We ran AM05 on CdSe (P3121, trigonal) and found that its theoretical electronic band gap is 0.00 eV. When CdSe (phase not stated) is measured, the band gap is 1.74 eV (bulk, direct).

We ran HSE06 hybrid DFT on Mg3O4Zn (Pmmm, orthorhombic) (under biaxial strain of -1.2% in the (001) plane) and found that its theoretical electronic band gap is 4.96 eV.

When InGaN2 (R3m) (+2% biaxial strain in the (0001) plane) is calculated with DFT (PBEsol), the theoretical electronic band gap is 0.16 eV. Measurements on In0.5Ga0.5N (alloy, wurtzite, P63mc) find a band gap of 1.75 eV (film, 295 K, optical absorption).

When AuNiSn2 (P-3m1, trigonal) is calculated with PBEsol+DMFT, the theoretical electronic band gap is 0.00 eV.

We ran HISS on CaP4Sr7 (R3m, rhombohedral) and found that its theoretical electronic band gap is 0.00 eV.

We ran HSE06 hybrid DFT on TaTiN2 (Pmn21) and found that its theoretical electronic band gap is 0.00 eV.

When Ge2MgS2Se (Immm, orthorhombic) is calculated with DFT-LDA, the theoretical electronic band gap is 0.54 eV.

When Cu2Ga3Sr (P6/mmm, hexagonal) (in the SrPd2Ga3 lattice) is calculated with HSE06 hybrid DFT, the theoretical electronic band gap is 0.00 eV.

We ran HISS on BaCaHP (P63mc, hexagonal) and found that its theoretical electronic band gap is 2.68 eV.

When AgBr6Fr2Lu (Fm-3m, cubic) (uniaxially strained by +1.5% along [110], zero transverse strain) is calculated with rVV10, the theoretical electronic band gap is 2.63 eV.

When hexagonal perovskite Ba5O15Ta4 (uniaxially strained by +1.6% along [1-100], zero transverse strain) is calculated with r2SCAN50, the theoretical electronic band gap is 7.90 eV. In the lab, unstrained Ba5O15Ta4 (P-3m1) shows a band gap of 3.98 eV (powder, UV-vis diffuse reflectance).

We ran HSE06 hybrid DFT on CGa2 (P-3m1, trigonal) and found that its theoretical electronic band gap is 0.00 eV.

We ran DSH on Li5PS (P4/mmm) (+0.8% uniaxial strain along [001]) and found that its theoretical electronic band gap is 2.55 eV.

When FeIrRh3 (Cm, monoclinic) is calculated with HSE06 hybrid DFT (remark: not the ground state), the theoretical electronic band gap is 0.00 eV.

We ran AM05 on wurtz-stannite CdCu2S4Si (P = 10 GPa) and found that its theoretical electronic band gap is 1.70 eV. Experiment gives CdCu2S4Si (wurtz-stannite, Pmn21) at ambient pressure a band gap of 2.45 eV (300 K, indirect).

When SrMg2PtPb (I4mm) is calculated with HSE06 hybrid DFT, the theoretical electronic band gap is 0.00 eV.

We ran HSE06 hybrid DFT on CsLuSSe (R3m, rhombohedral) and found that its theoretical electronic band gap is 2.86 eV.

When Lu2Pb2O7 (Fd-3m) is calculated with HSE06 hybrid DFT, the theoretical electronic band gap is 2.22 eV.

When CaLa2O6Ti (R3, rhombohedral) (in the CaLa2HfO6 lattice) is calculated with EV93, the theoretical electronic band gap is 3.64 eV.

When Ba2BrInO3 (P4/nmm, tetragonal) (under biaxial strain of +1% in the (001) plane) is calculated with DFT (PBEsol), the theoretical electronic band gap is 2.00 eV.

We ran optB88-vdW on AsCaCdSbSr (Cmc21, orthorhombic) (uniaxially strained by +2% along [100], zero transverse strain) and found that its theoretical electronic band gap is 0.56 eV.

We ran HSE06 hybrid DFT on AgSb (I41/amd) and found that its theoretical electronic band gap is 0.00 eV.

When AgMn2TlTe4 (I-42m) is calculated with DFT (PBEsol), the theoretical electronic band gap is 0.37 eV.

When Bi2CeCu3 (P-3m1, trigonal) is calculated with HISS, the theoretical electronic band gap is 0.00 eV.

We ran HSE12s+SOC on CsCl-type LiPd (Pm-3m, cubic) and found that its theoretical electronic band gap is 0.00 eV.

When KYIn2Br6 (R3) is calculated with HISS+SOC, the theoretical electronic band gap is 4.40 eV.

When Ge5Sn (Imm2, orthorhombic) (under biaxial strain of +3% in the (010) plane) is calculated with rSCAN, the theoretical electronic band gap is 0.00 eV.

We ran HSE06 hybrid DFT on CuScSrTe3 (Cmcm, orthorhombic) and found that its theoretical electronic band gap is 0.99 eV.

When AlBiSe (P21/m, monoclinic) (uniaxially strained by -1.2% along [010]) is calculated with HSE06+D3(BJ), the theoretical electronic band gap is 0.56 eV.

When Cl6Rb2S (Fm-3m, cubic) is calculated with DFT (PBEsol), the theoretical electronic band gap is 2.10 eV.

When Li2S5Sr2Th (C2/m, monoclinic) is calculated with HSE06 hybrid DFT, the theoretical electronic band gap is 2.46 eV.

When GaN2Sc (Amm2, orthorhombic) is calculated with HSE06 hybrid DFT, the theoretical electronic band gap is 1.95 eV.